First-principles data

RPBE predicts that tetragonal PbCa2BaSe in P4/mmm has a density of electronic states g(E) within roughly 0.2 eV on either side of the Fermi level of 0.243 states/eV per atom, a G_VRH of 15.41 GPa, a Young's modulus (Voigt–Reuss–Hill average) of 38.42 GPa, an elastic stiffness c11 of 61.65 GPa, an elastic stiffness c12 of 11.45 GPa and an elastic stiffness c13 of 4.88 GPa.
GGA-PBE gives tetragonal Ni6PtFe in P4/mmm a magnetization M of 0.86 Bohr magnetons per atom.
GGA-PBEsol gives tetragonal AlAgCoTi in P4mm an elastic stiffness c33 of 181.9 GPa, an elastic stiffness c44 of 83.08 GPa, a Poisson's ratio (Voigt–Reuss–Hill average) of 0.330, a polycrystalline longitudinal sound velocity of 5.529 km s⁻¹, a transverse acoustic velocity vT in polycrystalline form of 2.786 km s⁻¹ and a Debye temperature (elastic) of 385.8 K.
GGA-PBEsol predicts that half-Heusler MgAuSn in F-43m (at 4.5 GPa) has a density of electronic states g(E) within roughly 0.2 eV on either side of the Fermi level of 0.326 states/eV per atom and an avg. Fermi velocity vF of 10.45 10⁵ m/s.
DFT-LDA predicts that cubic Cd3Pd in Pm-3m has an enthalpy of formation of -0.23 eV/atom.
GGA-PBEsol gives tetragonal BST 50/50 in P4/mmm (uniaxially strained by -2.4% along [100]) (remark: doubtful) a reciprocal of the direction-averaged inverse hole effective mass of 1.151 m_0.
HSE06 hybrid DFT predicts that orthorhombic scandium orthotantalate in Cmmm has a computed Eg^dir of 4.131 eV.
r2SCAN meta-GGA gives tetragonal AuSrSi3 in I4mm (biaxial ε∥ = +1.5%, (001) plane) (remark: without LO-TO splitting) a highest phonon wavenumber at q = 0 (without LO–TO splitting) of 353 cm-1.
GGA-PBE gives orthorhombic PdFeB in Ima2 a density of electronic states g(E) within roughly 0.2 eV on either side of the Fermi level of 0.637 states/eV per atom, a DOS spin polarization near EF of -42.15 % and a maximum spin magnetic moment on a single atom of 2.292 μ_B.
r2SCAN meta-GGA gives orthorhombic CoBaF4 in Cmc21 (biaxial ε∥ = +0.5%, (001) plane) an atomic volume of 14.9 Å^3/atom. When unstrained CoBaF4 (Cmc21) is measured, the volume is 15.02 Å³/atom (diffraction).
PET-OMat-S (machine-learned potential) gives PbGe4S5 in I4/mmm (remark: without LO-TO splitting) a highest phonon wavenumber at q = 0 (without LO–TO splitting) of 285 cm-1.
DFT-LDA predicts that hexagonal ReMo2WSe8 in P-6m2 (biaxial ε∥ = +2%, (0001) plane) has a maximum spin magnetic moment on a single atom of 0.362 μ_B.
r2SCAN meta-GGA gives Cd3TeS2 in Cmc21 (+3.6% uniaxial strain along [100], other dimensions held) (remark: doubtful) an elastic strain energy of 7.486 meV per atom.
GGA-PBE predicts that rhombohedral Nb2LiNaO6 in R3 (pressure: 3 GPa) has a volume change of -2.956 %.
GGA-PBEsol predicts that monoclinic Pb2Hg3K2S8 in C2 has a ρ of 5.274 g/cm³, an average nearest-neighbor distance of 2.534 Å, a length of lattice vector a of 10.01 Å, a unit-cell parameter b of 8.564 Å, a lattice constant c of 9.925 Å and a ∠(a, c) of the conventional cell of 91.37 °.
HSE06@PBE gives trigonal ordered Cd0.5Zn0.5Te in P3m1 a computed band gap of 1.46 eV.